PBEsol0 run on SnMoS4 (P-6m2), -2.4% biaxial strain in the (0001) plane finished: computed band gap = 1.43 eV
LDA run on WHfSe2Te2 (P-6m2), on the lattice of WMoSe2Te2 finished: electronic DOS in a window of about ±0.2 eV centered on the Fermi energy = 0.678 states/eV per atom
WC run on titania (Fm-3m), on the lattice of ZrO2 finished: computed band gap = 0.91 eV [expt.: unstrained TiO2 (anatase, I41/amd): band gap = 3.2 eV]
EAM (force field) run on gold (Fm-3m) finished: mean atomic volume = 17.0 Å3/atom [expt.: volume = 16.96 Å³/atom (diffraction)]
MS2 run on InB2As3 (P3m1) finished: electronic DOS in a window of about ±0.2 eV centered on the Fermi energy = 0.278 states/eV per atom
GFN1-xTB (tight binding) run on SnZr3S2Se6 (Pm) (remark: doubtful: it relaxed to a cell whose proportions differ from the given one's by over 8%) finished: arithmetic mean of the Voigt and Reuss shear moduli = 14.75 GPa, VRH-averaged elastic modulus E = 39.70 GPa
GLLB-SC run on HfSn2S4Se2, free-standing 2D crystal finished: computed band gap = 1.48 eV
HSE06 run on Ge2ZrTiO6 (I4mm) finished: computed minimum vertical band gap = 3.794 eV
PBE run on NbWMo2 (Pm), -3% biaxial strain in the (001) plane finished: electronic DOS in a window of about ±0.2 eV centered on the Fermi energy = 0.463 states/eV per atom, energy difference ΔE with respect to the unstrained lattice = 36.27 meV/atom, average in-plane stress (tensile positive) = -11.83 GPa
PET-OMAD-S (machine-learned potential) run on Cd2AsCl (R-3m) finished: elastic stiffness constant C11 = 61.96 GPa, elastic stiffness constant C12 = 51.35 GPa, elastic stiffness constant C13 = 37.53 GPa, elastic stiffness constant C33 = 62.68 GPa, elastic stiffness constant C44 = 5.80 GPa
r2SCAN run on Sc2Y2AlN5 (C2/m) finished: direction-averaged hole mass m_h (harmonic mean) = 0.419 mₑ
PBEsol run on BaVSb2 (I4/mmm) finished: net magnetization = 0.00 μB per atom